First-principles data

SrC2 (C2/m, no. 12) by DFT (r2SCAN) => volume 19.4 Å³/atom; vs lab value: SrC2 (I4/mmm): volume = 19.09 Å³/atom (diffraction)
MgPtIn (P-62m) by DFT (r2SCAN) => mean Bader charge (Mg) 1.59 e, mean Bader charge (Pt) -1.99 e, mean Bader charge (In) 0.40 e
RbCaTaS4 (P2_1/m, no. 11) by r2SCAN+rVV10 shifted to the HSE06 gap => refractive index at long wavelengths 2.16, electronic permittivity 4.66, refractive index at 589 nm 2.27, birefringence at long wavelengths 0.075, birefringence at 589 nm 0.094, Abbe number 13
Y3BiS6 (P2_1/m, no. 11) by r2SCAN shifted to the HSE06 gap+SOC => refractive index at 589 nm (at 45° from a) 3.11, refractive index at 589 nm (at 26° from c) 3.26, refractive index at 589 nm (along b) 3.29